wurtzite AlN in P63mc, -2% biaxial strain in the (0001) plane | DFT-LDA | electron band mass: 0.32 m₀
CuAu-type InGaP2 | DFT-LDA | electron band mass: 0.08 m₀; vs experiment: InGaP2 (alloy, F-43m): electron mass 0.092 m_e (film, optically detected cyclotron resonance)
clausthalite (PbSe) | DFT (PBE) | electron band mass: 0.12 m₀; vs experiment: electron mass 0.07 m_e (300 K)
zinc-blende GaAs, -1.5% (111) biaxial strain | DFT (PBE) (remark: doubtful: the gap is so narrow that the bands may be inverted) | electron band mass: 0.02 m₀; vs experiment: unstrained GaAs (zincblende, F-43m): electron mass 0.068 m_e
c-BN, -1% (111) biaxial strain | DFT (PBEsol) | electron band mass: 0.38 m₀
zinc-blende BP in F-43m | GFN1-xTB (tight binding) | electron band mass: 0.52 m₀; vs experiment: electron mass 0.67 m_e (zincblende, 300 K)
calcium lead selenide CaPb3Se4 in Pm-3m | DFT (PBEsol) (remark: doubtful: the gap is so narrow that the bands may be inverted) | electron band mass: 0.09 m₀
1T-SnS2, under biaxial strain of +1.5% in the (0001) plane, other dimensions fixed | r2SCAN+rVV10 | electron band mass: 0.44 m₀
half-Heusler ScNiSb | r2SCAN meta-GGA | electron band mass: 0.80 m₀
thiogallate-type CdAl2S4 | PW91 | electron band mass: 0.28 m₀
As1 Br1 Sr2 in R-3m | WC | electron band mass: 0.21 m₀
antifluorite K2Se | PW91 | electron band mass: 0.32 m₀